Simulation summary

With LDA, we obtain for IrNiSi₄ (R3̄m) (uniaxial strain ε = +1.6% along [0001]) an average DOS within approximately ±0.2 eV of the Fermi level of 0.222 states/eV per atom, a strain-induced change in total energy of 2.037 meV atom⁻¹ and a uniaxial stress σ (positive in tension) of 2.659 GPa.
Calculations on MoIrNi (P21/m) (-1.5% biaxial strain in the (001) plane) with r2SCAN yield an average DOS within approximately ±0.2 eV of the Fermi level of 0.714 states/eV per atom, a strain-induced change in total energy of 7.943 meV atom⁻¹ and a mean in-plane stress σ∥ (positive = tensile) of -6.368 GPa.
Calculations on AgAu₃Co₃ (I4mm) with r2SCAN yield an average DOS within approximately ±0.2 eV of the Fermi level of 0.564 states/eV per atom, a DOS spin polarization near EF of -57.21 % and a largest on-site spin moment of 2.044 μB.
Calculations on Fe₅Mn₃ (I4/mmm) with HSE12 (remark: doubtful: it relaxed to a cell whose proportions differ from the given one's by over 8%) yield an average DOS within approximately ±0.2 eV of the Fermi level of 0.318 states/eV per atom, a DOS spin polarization near EF of -24.64 % and a largest on-site spin moment of 4.170 μB.
Calculations on Au₂NiSn (R3m) (+1.8% shear deformation between [11̄00] and [0001]) with MS0 yield an average DOS within approximately ±0.2 eV of the Fermi level of 0.554 states/eV per atom and an average electron speed at the Fermi level of 6.203 10⁵ m/s.
With r2SCAN, we obtain for Pt7Cu (Fm-3m) (+2% uniaxial strain along [111], other dimensions held) an average DOS within approximately ±0.2 eV of the Fermi level of 1.222 states/eV per atom, a strain-induced change in total energy of 6.636 meV atom⁻¹ and a uniaxial stress σ (positive in tension) of 6.997 GPa.
Calculations on AgCa₂CuMnO₂S₂ (I4̄m2) with PBEsol+SOC yield an average DOS within approximately ±0.2 eV of the Fermi level of 0.368 states/eV per atom, a largest on-site spin moment of 3.520 μB and a magnitude of the largest atomic orbital magnetic moment of 0.008 μB.
Calculations on Ir₃PdSc₄ (Cmmm) with TASK yield an average DOS within approximately ±0.2 eV of the Fermi level of 0.304 states/eV per atom.
With r2SCAN, we obtain for GaMn₄Sn₃ (R3) an average DOS within approximately ±0.2 eV of the Fermi level of 0.675 states/eV per atom, a DOS spin polarization near EF of -48.77 % and a largest on-site spin moment of 3.658 μB.
With MS-B86bl, we obtain for Hf3Sn2 (P4/mbm) an average DOS within approximately ±0.2 eV of the Fermi level of 0.712 states/eV per atom.
With LDA, we obtain for Ag₄CdSc₅ (P4/mmm) (remark: doubtful: the average over energy may be far from the value at the Fermi level itself, and can even change the other way) an average DOS within approximately ±0.2 eV of the Fermi level of 0.931 states/eV per atom.
With WC, we obtain for CMo₂N₃Nb₂ (P3m1) an average DOS within approximately ±0.2 eV of the Fermi level of 0.405 states/eV per atom.
With PBEsol, we obtain for MnP-type ZrTe (Pnma) (+1.5% shear strain between [010] and [001]) an average DOS within approximately ±0.2 eV of the Fermi level of 0.409 states/eV per atom, a strain-induced change in total energy of 0.823 meV atom⁻¹ and a shear stress σs of 0.736 GPa.
Calculations on Sr2Os4GeP3 (Amm2) (at 12 GPa) with rSCAN yield an average DOS within approximately ±0.2 eV of the Fermi level of 0.338 states/eV per atom.
Calculations on Al₄Cu₂Pt (C2/m) with PBEsol yield an average DOS within approximately ±0.2 eV of the Fermi level of 0.365 states/eV per atom.
Calculations on Ge₂NiY₆ (P6̄2m) (+1% equibiaxial strain in (101̄0)) with HSE06 yield an average DOS within approximately ±0.2 eV of the Fermi level of 0.979 states/eV per atom.
With HSE06, we obtain for VRe (R-3m) an average DOS within approximately ±0.2 eV of the Fermi level of 0.492 states/eV per atom and an average electron speed at the Fermi level of 6.965 10⁵ m/s.
Calculations on Fe₂Nb₃W (P4/mmm) with r2SCAN yield an average DOS within approximately ±0.2 eV of the Fermi level of 0.726 states/eV per atom, a DOS spin polarization near EF of 19.99 % and a largest on-site spin moment of 1.932 μB.
With PBEsol, we obtain for SmLuSi (I4/mmm) an average DOS within approximately ±0.2 eV of the Fermi level of 4.224 states/eV per atom, a DOS spin polarization near EF of 92.54 % and a largest on-site spin moment of 5.478 μB.
With HSE06, we obtain for As₃Ga₅NSb (R3m) an average DOS within approximately ±0.2 eV of the Fermi level of 0.059 states/eV per atom.
With PBEsol, we obtain for CaPdP (P63/mmc) (on the lattice of SrPdP) an average DOS within approximately ±0.2 eV of the Fermi level of 0.528 states/eV per atom, a G_Hill of 28.15 GPa, an E_Hill of 73.06 GPa, an elastic stiffness coefficient c11 of 141.9 GPa, an elastic stiffness coefficient c12 of 79.09 GPa and an elastic stiffness coefficient c13 of 18.60 GPa.
With r2SCAN, we obtain for Co₄Ir₃Rh (P4mm) an average DOS within approximately ±0.2 eV of the Fermi level of 1.048 states/eV per atom, a DOS spin polarization near EF of -35.57 % and a largest on-site spin moment of 2.035 μB.
With r²SCAN-L, we obtain for CuMoO₄ (Cmmm) an average DOS within approximately ±0.2 eV of the Fermi level of 0.125 states/eV per atom, a DOS spin polarization near EF of 31.79 % and a largest on-site spin moment of 0.558 μB.
With LDA, we obtain for MnPd₂Pt (P4/mmm) an average DOS within approximately ±0.2 eV of the Fermi level of 1.045 states/eV per atom, a DOS spin polarization near EF of 29.33 %, a G_Hill of 86.24 GPa, an E_Hill of 229.5 GPa, an elastic stiffness coefficient c11 of 296.0 GPa and an elastic stiffness coefficient c12 of 182.5 GPa.
With optB86b-vdW, we obtain for Fe₂P₂U (P4/nmm) (+0.5% equibiaxial strain in (001)) an average DOS within approximately ±0.2 eV of the Fermi level of 0.969 states/eV per atom, a DOS spin polarization near EF of 45.57 % and a largest on-site spin moment of 0.405 μB.
With BEEF-vdW, we obtain for AuCd₂Zn₃ (R3̄m) (+2% equibiaxial strain in (0001)) an average DOS within approximately ±0.2 eV of the Fermi level of 0.246 states/eV per atom.
With r2SCAN, we obtain for B₂Co₃Fe (Fmm2) an average DOS within approximately ±0.2 eV of the Fermi level of 0.431 states/eV per atom, a DOS spin polarization near EF of -49.86 % and a largest on-site spin moment of 2.694 μB.
With SOGGA, we obtain for Ti3Ta2NbGe4 (Amm2) (+2% biaxial strain in the (001) plane, other dimensions held) an average DOS within approximately ±0.2 eV of the Fermi level of 0.381 states/eV per atom.
Calculations on Al₂CoGa (Cmcm) with HSE06 yield an average DOS within approximately ±0.2 eV of the Fermi level of 0.232 states/eV per atom.
Calculations on Fe3Sn2 (R-3m) (+3% uniaxial strain along [0001], other dimensions held) with PBEsol yield an average DOS within approximately ±0.2 eV of the Fermi level of 0.530 states/eV per atom, a DOS spin polarization near EF of 7.43 %, a largest on-site spin moment of 2.086 μB, a strain-induced change in total energy of 7.487 meV atom⁻¹ and a uniaxial stress σ (positive in tension) of 5.424 GPa. In the lab, unstrained Fe3Sn2 (R-3m) shows an ordered moment of 2.1 μB (single crystal, for Fe, 5 K, saturation magnetization per Fe).
With SCAN, we obtain for CaP₂Pd₄Si₂Y (P4mm) an average DOS within approximately ±0.2 eV of the Fermi level of 0.376 states/eV per atom.
With HSE06, we obtain for FeHf₃ (Pm3̄n) (remark: not the ground state) an average DOS within approximately ±0.2 eV of the Fermi level of 0.732 states/eV per atom, a DOS spin polarization near EF of -4.16 % and a largest on-site spin moment of 3.228 μB.